Computed values

SevenNet-l3i5 (machine-learned potential) run on Ta2LiNaO6 [R32, #155] finished: elastic stiffness c44 = 75.61 GPa, Poisson's ratio (Voigt–Reuss–Hill average) = 0.252, polycrystalline longitudinal elastic wave velocity v_l = 5.873 km s⁻¹, S-wave velocity of the polycrystalline material = 3.381 km s⁻¹, elastic-constant Debye temperature T_D = 493.4 K
GGA-PBE run on CrZrSi [Pnma, #62] finished: cell volume per atom = 15.6 Å^3/atom
AM05 run on ZnBa2Ge2O7 [P-42_1m, #113] finished: CBM effective mass = 0.37 m₀
GGA-PBEsol run on Pb2CGe [R3m, #160] finished: density of electronic states g(E) within roughly 0.2 eV on either side of the Fermi level = 0.222 states/eV per atom
PET-OMat-S (machine-learned potential) run on NbVCN [P3m1, #156] finished: elastic stiffness c44 = 91.88 GPa, Poisson's ratio (Voigt–Reuss–Hill average) = 0.306, polycrystalline longitudinal elastic wave velocity v_l = 8.110 km s⁻¹, S-wave velocity of the polycrystalline material = 4.284 km s⁻¹, elastic-constant Debye temperature T_D = 661.5 K
EAM (force field) run on Al2NiCo [P3m1, #156] (remark: doubtful: it relaxed to a cell whose proportions differ from the given one's by over 8%) finished: Voigt–Reuss–Hill shear modulus = 37.56 GPa, E_Hill = 97.11 GPa, elastic stiffness c11 = 120.6 GPa, elastic stiffness c12 = 57.39 GPa, elastic stiffness c13 = 47.72 GPa, elastic stiffness c33 = 158.1 GPa
HSE06@PBE run on Sn3HfO6 [P4/mmm, #123] finished: theoretical band gap E_g = 2.83 eV
MACE-MPA-0 (machine-learned potential) run on TiGe2TaO6 [P4/mmm, #123] finished: lowest optical-branch frequency at the BZ center (negative for an imaginary mode) = -200.9 1/cm
DFT-LDA run on FeTiLa2O6 [P4/mmm, #123], with the lattice vectors of La2TiScO6 finished: density of electronic states g(E) within roughly 0.2 eV on either side of the Fermi level = 0.418 states/eV per atom, spin polarisation in the vicinity of the Fermi level = -51.78 %, maximum local spin moment = 1.942 μB
DFT-LDA run on SnCdSeTe [Pm] finished: density of electronic states g(E) within roughly 0.2 eV on either side of the Fermi level = 0.200 states/eV per atom, Voigt–Reuss–Hill shear modulus = 20.96 GPa, E_Hill = 54.47 GPa, Poisson's ratio (Voigt–Reuss–Hill average) = 0.299
PET-OMat-S (machine-learned potential) run on 4H-carborundum, uniaxial [0001] strain of +0.5% finished: cell volume per atom = 10.5 Å^3/atom; vs measured: unstrained SiC (27-layer polytype, R3m): volume = 10.34 Å³/atom (diffraction)
GW (G0W0 from PBEsol) run on SnSi3C4 [P3m1, #156], +1.5% (0001) biaxial strain finished: theoretical band gap E_g = 1.91 eV